| compound | space group | system | functional | computed smallest valence-to-conduction band gap at the same k-point [eV] | lab value |
|---|---|---|---|---|---|
| Ga7PSb6 | I-4m2, no. 119 | - | OFR2 | 0.183 | - |
| zinc aluminum selenide (ZnAl2Se4) | P-42m, no. 111 | - | GW (G0W0 from PBEsol) | 3.270 | ZnAl2Se4 (I-4): band gap 3.52 eV (13 K, optical energy gap) |
| Be2CdHgTe4 | I-4, no. 82 | - | PBEsol | 1.252 | - |
| Ga5AlN6 | Cmmm, no. 65 | (001) biaxial strain, ε = -2% | LDA | 1.369 | - |